Calculated properties

Within PBEsol, Pb2SeTe (P-3m1) (remark: without LO-TO splitting) is found to have a top zone-centre optical mode of 124 1/cm. Within PBEsol, CuSn2 (Fm-3m) (remark: without LO-TO splitting) is found to have a top zone-centre optical mode of 133 1/cm. ordered Ge0.5Sn0.5S1.5Te0.5 (P3m1, #156) ((0001) biaxial strain, ε∥ = -1.5%, ε⊥ = 0) was studied in r²SCAN+D3(BJ) (remark: without LO-TO splitting), where its top zone-centre optical mode equals 363 1/cm. InGaBP3 (Cm) was studied in PET-MAD-S 1.6 (machine-learned potential) (remark: without LO-TO splitting), where its top zone-centre optical mode equals 670 1/cm. Within HSE06+D3(BJ), alpha-SnO (P4/nmm, #129) (-3% [110] uniaxial strain) (remark: without LO-TO splitting) is found to have a top zone-centre optical mode of 550 1/cm. Within r2SCAN, the silver nickel vanadium sulfide AgNi2VS4 (P-42m, #111) (+2.4% strain along the [110] axis, no transverse cell relaxation) (remark: without LO-TO splitting) is found to have a top zone-centre optical mode of 441 1/cm. spinel MnV2O4 was studied in PBEsol (remark: not the ground state; without LO-TO splitting), where its top zone-centre optical mode equals 626 1/cm. chalcopyrite AgGaS2 (+1.5% (110) biaxial strain) was studied in PBEsol (remark: without LO-TO splitting), where its top zone-centre optical mode equals 343 1/cm. In the lab, unstrained AgGaS2 (I-42d) shows a highest zone-centre phonon of 368 cm⁻¹ (a transverse E mode). Within r²SCAN+D3(BJ), AsSeCl (P3m1) (+3% biaxial strain in the (0001) plane) (remark: without LO-TO splitting) is found to have a top zone-centre optical mode of 262 1/cm. the Ti-Al compound Ti3Al5 (Pmmm, #47) was studied in HSE06 (remark: without LO-TO splitting), where its top zone-centre optical mode equals 356 1/cm. Within rVV10, ordered Ge0.5Sn0.5STe (P3m1, #156) (using the TiSnS2Te2 cell parameters) (remark: without LO-TO splitting) is found to have a top zone-centre optical mode of 304 1/cm. Ge2 In1 O7 Y1 (C2, #5) (+2% (001) biaxial strain) was studied in PBEsol (remark: without LO-TO splitting), where its top zone-centre optical mode equals 862 1/cm. Within LDA, α-GeTe (R3m, #160) (+1% [1-100] uniaxial strain) (remark: without LO-TO splitting) is found to have a top zone-centre optical mode of 134 1/cm. In experiments on unstrained GeTe (R3m), the highest zone-centre phonon is 123 cm⁻¹ (Raman). Within BEEF-vdW, H1 S2 Sb1 (C2/m, #12) (+0.8% (010) biaxial strain) (remark: without LO-TO splitting) is found to have a top zone-centre optical mode of 2594 1/cm. Within PBEsol, the cesium tin gallium fluoride CsSnGaF6 (P1, #1) (-2.4% [001] uniaxial strain) (remark: without LO-TO splitting) is found to have a top zone-centre optical mode of 529 1/cm. Within PBEsol, ordered Ga1.5Al1.5N2As (P3m1, #156) (remark: without LO-TO splitting) is found to have a top zone-centre optical mode of 703 1/cm. ordered Sn0.75Ge0.25S0.5Se1.5 (P3m1, #156) (-1.6% (0001) biaxial strain) was studied in r²SCAN+D3(BJ) (remark: without LO-TO splitting), where its top zone-centre optical mode equals 344 1/cm. wurtzite InSb (P63mc) (+3.6% shear strain between [1-100] and [0001]) was studied in PET-OMat-S (machine-learned potential) (remark: without LO-TO splitting), where its top zone-centre optical mode equals 164 1/cm. Experiment gives unstrained InSb (zincblende, F-43m) a highest zone-centre phonon of 179.6 cm⁻¹ (300 K, polarized micro-Raman). SrSn3Te3Se (Amm2) was studied in PET-OMAD-S (machine-learned potential) (remark: without LO-TO splitting), where its top zone-centre optical mode equals 140 1/cm. Within r2SCAN, Cs1 F6 Na1 Se1 (P312, #149) ((0001) biaxial strain, ε∥ = +2%, ε⊥ = 0) (remark: without LO-TO splitting) is found to have a top zone-centre optical mode of 520 1/cm. Within PBEsol, Al1 As1 Ga2 N2 (P3m1, #156) (remark: without LO-TO splitting) is found to have a top zone-centre optical mode of 612 1/cm. the Mg-Sc-Sn compound Mg2ScSn (P4/mmm, #123) (pressurized to 4 GPa) was studied in PET-OMAD-S (machine-learned potential) (remark: without LO-TO splitting), where its top zone-centre optical mode equals 289 1/cm. Within PBEsol, the Hf-Nb compound HfNb4 (R-3m, #166) (remark: without LO-TO splitting) is found to have a top zone-centre optical mode of 179 1/cm. Within PET-OMat-S (machine-learned potential), purple plague (AuAl2) (Fm-3m) (-1.5% biaxial strain in the (111) plane) (remark: without LO-TO splitting) is found to have a top zone-centre optical mode of 251 1/cm.